First-principles data

## V2InLuO8 (space group I-4m2)
HISS results
remark: without LO-TO splitting
ω_max(Γ): 995 cm^-1

## In2AlGaTe4 (space group I-42m)
HSE06 results
remark: without LO-TO splitting
ω_max(Γ): 319 cm^-1

## Ba3OTe2 (space group P-3m1)
MACE-MPA-0 (machine-learned potential) results
remark: without LO-TO splitting
ω_max(Γ): 270 cm^-1

## MgV2O6 (space group C2/m)
HSE06 results
remark: without LO-TO splitting
ω_max(Γ): 1057 cm^-1
observed: highest zone-centre phonon = 925 cm⁻¹ (powder, Raman)

## IrRbKCsH6 (space group F-43m)
PBEsol results
remark: without LO-TO splitting
ω_max(Γ): 2070 cm^-1

## InTi4SiN2 (space group P-6m2)
HSE06 results
remark: without LO-TO splitting
ω_max(Γ): 602 cm^-1

## SrCu2Te2 (space group I4/mmm)
HSE06 results
remark: without LO-TO splitting
ω_max(Γ): 138 cm^-1

## Al2BAs3 (space group I-4m2)
LDA results
remark: without LO-TO splitting
ω_max(Γ): 589 cm^-1

## MoSSe (space group Cm), +1.5% biaxial strain in the (100) plane
GFN1-xTB (tight binding) results
remark: doubtful: it relaxed to a cell whose proportions differ from the given one's by over 8%; without LO-TO splitting
ω_max(Γ): 362 cm^-1
observed: MoSSe (P3m1): highest zone-centre phonon = 442 cm⁻¹ (film, 1 layer, 10 K, Raman)

## InMgCa (space group I4/mmm)
PET-OMat-S (machine-learned potential) results
remark: without LO-TO splitting
ω_max(Γ): 222 cm^-1

## CdSnSb2 (space group I-42d)
PET-MAD-S 1.6+D3(BJ) (machine-learned potential) results
remark: without LO-TO splitting
ω_max(Γ): 185 cm^-1

## Ca3SrO4 (space group Cmmm)
rigid-ion Morse (force field) results
remark: without LO-TO splitting
ω_max(Γ): 555 cm^-1